DFT results

1. SnZr2S5Se (P3m1, trigonal), under 2 GPa pressure: HSE06+D3(BJ) calculated Eg 0.96 eV
2. GaBa3N3 (P63/m, hexagonal): HISS calculated Eg 1.52 eV
3. Si3C (P3m1, trigonal), under 6 GPa pressure: WC calculated Eg 0.00 eV
4. Al2BP3 (P3m1, trigonal): HSE calculated Eg 1.82 eV
5. BCl (P42/nmc, tetragonal), under 1 GPa pressure: DD-RSH-CAM calculated Eg 5.74 eV
6. Fr5HCl4 (I4/m, tetragonal): LAK calculated Eg 2.91 eV
7. ZnY3Mg3Si2 (P-62m, hexagonal): HSE calculated Eg 0.00 eV
8. In2BiRbCl6 (R3, rhombohedral): DD-r2SCANH calculated Eg 4.54 eV
9. PdCsO6Br (P312, trigonal): evGW0@PBEsol calculated Eg 3.35 eV
10. Pt5Hf (Cmmm, orthorhombic): HSEsol calculated Eg 0.00 eV
11. ZrSrSi2O7 (C2, monoclinic), +2% (001) biaxial strain, out-of-plane dimension fixed: HSEsol calculated Eg 6.15 eV
12. SnZrBa2O6 (Fm-3m, cubic): vdW-DF3-opt1 calculated Eg 4.10 eV; vs experiment: BaZr0.5Sn0.5O3 (alloy, Pm-3m): band gap = 4.2 eV (UV-vis diffuse reflectance at room temperature)